Formula	Space group	System	lab value	Functional	Remark	Result
C15 CsBi<sub>2</sub>	-	-	-	HSEsol	-	mean atomic volume 37.1 Å3/atom
cubic PdH	Fm-3m	-	-	BEEF-vdW	-	modulus of elasticity in shear (isotropic) 36.0 GPa; Young's modulus (isotropic average) 100 GPa; ν<sub>iso</sub> 0.394; C<sub>11</sub> 180 GPa; C<sub>12</sub> 147 GPa; C<sub>13</sub> 147 GPa
zinc-blende InP	F-43m	-	bulk modulus = 72.5 GPa	BLYP	-	bulk modulus K 49 GPa
CrB-type ScSi	-	-	-	DFT-LDA	-	mean atomic volume 17.2 Å3/atom
orthorhombic FeOCl	Pmmn	-	bulk modulus = 45 GPa (FeOCl type, 6 K, XRD equation of state)	HSEsol, Reuss's bound, as under hydrostatic pressure	-	bulk modulus K 6 GPa
orthorhombic GdPt	Pnma	-	formation enthalpy = -218.6 kJ/mol, or -1.133 eV/atom (powder, direct synthesis calorimetry)	PET-OMat (a learned potential that was trained on PBE), at its own relaxed structure and not DFT's	-	E<sub>form</sub> -1.22 eV per atom
CsInTe2	C2/c	on the r2SCAN+rVV10 structure	CsInTe2 (I4/mcm): band gap = 2.16 eV	PBEsol-1/2	-	calculated band gap 2.33 eV
PrAlO3	R-3c	-	-	revPBE+D3	-	modulus of elasticity in shear (isotropic) 116 GPa; Young's modulus (isotropic average) 289 GPa; ν<sub>iso</sub> 0.246; C<sub>11</sub> 345 GPa; C<sub>12</sub> 129 GPa; C<sub>13</sub> 90.5 GPa
BaMn2As2	I4/mmm	-	-	HSE	-	mean atomic volume 24.2 Å3/atom
PrFe4P12	Im-3	-	a = 7.815 Å (filled skutterudite)	OFR2	-	lattice parameter along the a axis 7.788 Å
kamiokite (Fe<sub>2</sub>Mo<sub>3</sub>O<sub>8</sub>)	-	-	ordered moment = 4.61 μB (hexagonal polar, for Fe, 1.7 K, neutron powder diffraction)	r²SCAN0	-	Fe spin magnetic moment m<sub>s</sub> 3.49 μB; Mo spin magnetic moment m<sub>s</sub> 0.01 μB
cubic VO	-	-	formation enthalpy = -431.8 kJ/mol, or -2.238 eV/atom (face-centred cubic, 298 K)	r²SCAN+U	-	E<sub>form</sub> -2.12 eV per atom
SbSeI	Pnma	-	formation enthalpy = -22.3 kcal/mol (vapour pressure measurement)	optB88-vdW	-	E<sub>form</sub> -0.33 eV per atom
trigonal Cs<sub>2</sub>HfF<sub>6</sub>	P-3m1	-	-	GGA-PBE	the highest polar mode's	zone-center TO phonon frequency 445 1/cm
tetragonal EuIrGe<sub>3</sub>	I4mm	-	-	optB88-vdW	-	E<sub>form</sub> -0.61 eV per atom
HfNiSn half-Heusler	-	-	band gap = 0.49 eV (roughly, above 200 K, from the activation of conduction, on a single crystal)	HSE	-	calculated band gap 0.47 eV
tetragonal CuFeSe<sub>2</sub>	P-42m	-	-	rVV10	-	Fe spin magnetic moment m<sub>s</sub> 2.69 μB
Au2HfAl	Fm-3m	-	a = 6.55 Å (Cu2AlMn type, from two-phase alloy of this nominal composition, X-ray powder diffraction)	vdW-DF2	-	lattice parameter along the a axis 6.789 Å
orthorhombic BaZnF<sub>4</sub>	Cmc2<sub>1</sub>	-	-	revPBE+D3	-	bulk modulus K 54 GPa
tetragonal Ca<sub>2</sub>MgSi<sub>2</sub>O<sub>7</sub>	P-42<sub>1</sub>m	-	bulk modulus = 93.5 GPa (powder, synchrotron X-ray diffraction)	PBE0	-	bulk modulus K 94 GPa
orthorhombic PdSe<sub>2</sub>	-	-	-	HSEsol	the highest of several in any direction	ω<sub>LO</sub>(q → 0) 274 1/cm
hexagonal BaMnO<sub>3</sub>	P6<sub>3</sub>mc	-	-	PBE+D3	-	maximum phonon frequency at Γ with the non-analytical term correction 663 1/cm
Ca2AlNbO6	P21/c	-	-	HSEsol	-	mean atomic volume 10.8 Å3/atom
LaRhO3	Pnma	-	-	GGA-PBE	-	E<sub>form</sub> -2.11 eV per atom
Mn3O4	I41/amd	-	volume = 11.22 Å³/atom (diffraction)	PBE+D3	D3 may have made this false	mean atomic volume 11.1 Å3/atom
orthorhombic K<sub>2</sub>SO<sub>4</sub>	Pnma	-	-	HSE	the highest of several in any direction	ω<sub>LO</sub>(q → 0) 1218 1/cm
grossular (Ca<sub>3</sub>Al<sub>2</sub>Si<sub>3</sub>O<sub>12</sub>)	-	-	C44 = 104.6 GPa (grossular, garnet, single crystal, 298 K, 99 mol% grossular)	rev-vdW-DF2	-	C<sub>33</sub> 306 GPa; C<sub>44</sub> 97.5 GPa; C<sub>66</sub> 97.5 GPa
inverse spinel MgIn<sub>2</sub>S<sub>4</sub>	Imma	structure from r2SCAN relaxation	-	G0W0@r²SCAN, plus r²SCAN's shift by spin-orbit coupling	-	calculated minimum direct band gap 2.29 eV
tetragonal Cs<sub>5</sub>P<sub>5</sub>Se<sub>12</sub>	P-4	-	-	r²SCAN+D4	-	E<sub>form</sub> -0.73 eV per atom
tetragonal YCrO<sub>4</sub>	I4<sub>1</sub>/amd	-	bulk modulus = 136 GPa (zircon, powder, 300 K, high-pressure XRD)	PBEsol, Reuss's bound at 300 K, on the crystal relaxed again in that	-	bulk modulus K 129 GPa
rhombohedral Sb<sub>2</sub>Te<sub>3</sub>	-	-	highest zone-centre phonon = 165 cm⁻¹ (rhombohedral, Raman spectroscopy)	PBE+D3	without LO-TO splitting	highest optical phonon frequency at Γ 167 1/cm
triclinic ZnMoO<sub>4</sub>	P-1	-	static permittivity = 8.67 (ceramic, microwave frequency)	RPBE	it relaxed far from the starting structure	ε<sub>s</sub> 10.1